Task: estimate the optB86b-vdW result for Ti3MoSi8 (C222).
Answer: volume 13.9 Å³ per atom

Task: estimate the PET-OMat-S (machine-learned potential) result for Cd2OTe (P3m1) (at 2 GPa).
Answer: volume 24.4 Å³ per atom

Q: What does AM05 give for CdZrO3 (cadmium zirconate) (R3c) (-0.5% biaxial strain in the (10-10) plane)?
A: The volume is 12.9 Å³ per atom.

Task: estimate the r2SCAN result for InH2F (P4/mmm).
Answer: volume 15.1 Å³ per atom

Task: estimate the PBE+D3(BJ) result for coloradoite (mercury telluride).
Answer: volume 35.0 Å³ per atom
As measured, it has a volume of 33.50 Å³/atom (diffraction).

Q: What does rev-vdW-DF2 give for AuBiNCl (R3m)?
A: The volume is 19.8 Å³ per atom.

Q: What does PET-OMat-S (machine-learned potential) give for L12 PdAu3?
A: The volume is 17.2 Å³ per atom.

Task: estimate the SevenNet-l3i5+D3(BJ) (machine-learned potential) result for ordered AlTa0.5Nb0.5N2O (P1) (-1% biaxial strain in the (001) plane).
Answer: volume 16.3 Å³ per atom

Task: estimate the PET-OMAD-S+D3(BJ) (machine-learned potential) result for ordered Hf0.25Zr0.75O2 (Cmmm).
Answer: volume 12.4 Å³ per atom

Q: What does PBE give for ordered Hf0.5Zr0.5Se2 (Pc) (-1% biaxial strain in the (010) plane)?
A: The volume is 23.0 Å³ per atom.

Q: What does PBE give for W3CrN4 (P3m1)?
A: The volume is 11.6 Å³ per atom.

Task: estimate the MACE-MPA-0 (machine-learned potential) result for NaBiZrTiO6 (Cm).
Answer: volume 17.0 Å³ per atom

Q: What does rev-vdW-DF2 give for ordered PbS0.5Se0.25Te0.25 (Pmm2)?
A: The volume is 28.9 Å³ per atom.

Task: estimate the SevenNet-0 (machine-learned potential) result for Al3As2Sb (I-4m2).
Answer: volume 25.5 Å³ per atom

Task: estimate the PET-MAD-S 1.6 (machine-learned potential) result for GeSi2O6 (C222) (+2% uniaxial strain along [001]).
Answer: volume 14.6 Å³ per atom

Task: estimate the PBEsol result for FeB-type TiSi (Pnma) (+1.5% biaxial strain in the (010) plane).
Answer: volume 14.8 Å³ per atom